Nowotny–Juza lithium zinc phosphide, uniaxially strained by -2.25% along [111] / PET-OMAD-S (machine-learned potential) / volume: 15.0 Å³ per atom [measured: unstrained LiZnP (F-43m): volume 16.08 Å³/atom (diffraction)]